Benchmark for C5H6N2O3 (P21/c)

Volume: experiment: 10.01 Å³/atom (296 K, diffraction); 10.14 Å³/atom (290 K, diffraction); 9.71 Å³/atom (120 K, diffraction) | calculated: r2SCAN+rVV10 9.04 Å³/atom